Calculated properties

GGA-PBE run on LuPtIn intermetallic (No. 189) finished: volume per atom = 21.3 A^3/atom
GGA-PBEsol run on molybdenum phosphide (MoP2) (No. 12) finished: volume per atom = 14.3 A^3/atom
SevenNet-l3i5 (machine-learned potential) run on La2OS2 (Pnma) finished: volume per atom = 23.3 A^3/atom
r²SCAN+rVV10 run on BN (No. 187) finished: volume per atom = 8.7 A^3/atom [observed: BN (F-43m): volume = 5.91 Å³/atom (diffraction)]
GGA-PBEsol run on tetragonal TlInSe2 (I4/mcm) finished: volume per atom = 27.0 A^3/atom [observed: volume = 27.90 Å³/atom (diffraction)]
LDA run on HfZrCl8 (P2) finished: volume per atom = 24.8 A^3/atom
MACE-MPA-0 (machine-learned potential) run on CaAg4Bi2 intermetallic (No. 166) finished: volume per atom = 23.8 A^3/atom
GGA-PBE run on LuAl2GaO6 (Cm) finished: volume per atom = 11.5 A^3/atom
GGA-PBEsol run on TiMo intermetallic (No. 65) finished: volume per atom = 15.4 A^3/atom
r²SCAN+rVV10 run on Bi3SbS2TeSe3 (No. 8) finished: volume per atom = 28.6 A^3/atom
PET-MAD-S 1.6 (machine-learned potential) run on Y6Tl2SiC (No. 225) finished: volume per atom = 26.8 A^3/atom
r²SCAN run on titanium vanadium hydride (TiV2H4) (No. 88) finished: volume per atom = 7.5 A^3/atom
GGA-PBEsol run on vanadium cobalt nickel silicide (VCo2NiSi2) (No. 11) finished: volume per atom = 11.2 A^3/atom
PET-OMAD-S (machine-learned potential) run on Sc4InAlGa2N8 (No. 10) finished: volume per atom = 10.7 A^3/atom
LDA run on titanium nitride (TiN) finished: volume per atom = 9.1 A^3/atom [observed: volume = 9.51 Å³/atom (diffraction)]
MACE-MPA-0 (machine-learned potential) run on magnesium indium aluminum oxide (MgInAlO4) (No. 160) finished: volume per atom = 11.5 A^3/atom
PET-MAD-S 1.6 (machine-learned potential) run on Hf3Nb5C5N3 (Amm2) finished: volume per atom = 11.5 A^3/atom
GGA-PBEsol run on Pt6Li6Zn2SnGe (No. 42) finished: volume per atom = 14.5 A^3/atom
GGA-PBEsol run on Ca3Ag3PSb2 (No. 174) finished: volume per atom = 22.2 A^3/atom
GGA-PBEsol run on barium titanium niobium sulfide (Ba2TiNbS6) (No. 164) finished: volume per atom = 22.2 A^3/atom
GGA-PBEsol run on Hf2BO (No. 166) finished: volume per atom = 12.6 A^3/atom
GGA-PBE run on Li2MgAg4Zn intermetallic (No. 166) finished: volume per atom = 16.6 A^3/atom
rigid-ion Morse (force field) run on Mn2ZrSnO6 (R3) (remark: not the ground state) finished: volume per atom = 12.1 A^3/atom
PBEsol+D3 run on cadmium mercury telluride (CdHg4Te5) (No. 119) finished: volume per atom = 34.3 A^3/atom
PET-OMat-S (machine-learned potential) run on In2PAs (I-42d) finished: volume per atom = 28.0 A^3/atom
GGA-PBEsol run on iridium palladium nickel silicide (Ir2PdNiSi4) (No. 6) finished: volume per atom = 13.7 A^3/atom
MACE-MPA-0 (machine-learned potential) run on sodium tin selenide (Na2SnSe3) (No. 2) finished: volume per atom = 29.0 A^3/atom
LAK run on sodium silver selenide (Na3Ag5Se4) (No. 215) finished: volume per atom = 24.2 A^3/atom
GGA-PBE run on sodium lithium niobium oxide (NaLiNb2O6) (No. 146) finished: volume per atom = 11.8 A^3/atom
GGA-PBE run on alpha-GeTe (R3m) finished: volume per atom = 28.1 A^3/atom [observed: GeTe (Fm-3m): volume = 26.81 Å³/atom (diffraction)]
GGA-PBE run on tin germanide (SnGe7) (No. 215) finished: volume per atom = 25.4 A^3/atom
PET-OMAD-S (machine-learned potential) run on SnSi (Pmma) finished: volume per atom = 26.6 A^3/atom